First-principles data

We ran GFN1-xTB (tight binding) on HfTiV2N4 (P2/m) (+3% biaxial strain in the (001) plane) (remark: doubtful: it relaxed to a cell whose proportions differ from the given one's by over 8%) and found that its cell volume per atom is 9 Å^3/atom.

We ran LDA on iron monosilicide (P6/mmm) and found that its cell volume per atom is 12 Å^3/atom.

When Al4Cu3NiTi4 (Pm) ((001)-plane biaxial strain: -0.75%) is calculated with GGA-PBE, the cell volume per atom is 14 Å^3/atom.

When ordered AlP0.6As0.4 (Imm2) is calculated with r²SCAN, the cell volume per atom is 21 Å^3/atom.

When ordered Ge0.3125Si0.6875 (Pm) ((001)-plane biaxial strain: +0.5%) is calculated with MACE-MPA-0 (machine-learned potential), the cell volume per atom is 21 Å^3/atom.

When cubic lanthanum aluminum oxide (Pm-3m) is calculated with PBE+D3, the cell volume per atom is 11 Å^3/atom. Measurements on it find a volume of 11.08 Å³/atom (diffraction).

When ZrSc2BaO6 (P4/mmm) is calculated with rigid-ion Morse (force field), the cell volume per atom is 13 Å^3/atom.

When LaLuAl2O6 (P-3m1) is calculated with LDA, the cell volume per atom is 12 Å^3/atom.

When ordered AlP0.5As0.5 (P3m1) is calculated with LDA, the cell volume per atom is 21 Å^3/atom.

We ran GGA-PBEsol on AuCuSn2 (P-31m) (-1.2% uniaxial strain along [1-100]) and found that its cell volume per atom is 20 Å^3/atom.

When tantalum(V) oxide (Pmmn) ((010)-plane biaxial strain: +0.75%) is calculated with CHGNet 0.3.0 (machine-learned potential), the cell volume per atom is 14 Å^3/atom. Experiment gives unstrained Ta2O5 (Pmmm) a volume of 12.73 Å³/atom (diffraction).

We ran GGA-PBEsol on MnTiSr2O6 (P4/mmm) ((001)-plane biaxial strain: -1.6%) (remark: not the ground state) and found that its cell volume per atom is 11 Å^3/atom.

We ran rVV10 on InBiSeTe2 (R3m) and found that its cell volume per atom is 33 Å^3/atom.

When Mo3NbS8 (Imm2) ((010)-plane biaxial strain: +1.6%) is calculated with GFN1-xTB (tight binding), the cell volume per atom is 18 Å^3/atom.

We ran rev-vdW-DF2 on Ge4SSe2Te (Pm) and found that its cell volume per atom is 24 Å^3/atom.

When Hf3Zr2N5 (R-3m) is calculated with rSCAN, the cell volume per atom is 12 Å^3/atom.

We ran GFN1-xTB (tight binding) on ordered Sn0.5Ge0.5 (R-3m) and found that its cell volume per atom is 28 Å^3/atom.

When ZrHf6C7 (R-3m) is calculated with r²SCAN, the cell volume per atom is 13 Å^3/atom.

When hexagonal RuHfP ((11-20)-plane biaxial strain: -1%) is calculated with GGA-PBEsol, the cell volume per atom is 14 Å^3/atom.

We ran MACE-MPA-0 (machine-learned potential) on Re2K3OBr10 (I4/mmm) and found that its cell volume per atom is 33 Å^3/atom.

When CsCl-type LuHg (Pm-3m) is calculated with MACE-MPA-0 (machine-learned potential), the cell volume per atom is 24 Å^3/atom. Experimentally, it has a volume of 23.46 Å³/atom (diffraction).

We ran PET-OMat-S (machine-learned potential) on NbZrTi2Si4 (Pm) and found that its cell volume per atom is 16 Å^3/atom.

We ran GGA-PBEsol on TiTa (Cmmm) and found that its cell volume per atom is 17 Å^3/atom.

We ran GGA-PBEsol on hcp molybdenum and found that its cell volume per atom is 16 Å^3/atom. As measured, Mo (Im-3m) has a volume of 15.58 Å³/atom (diffraction).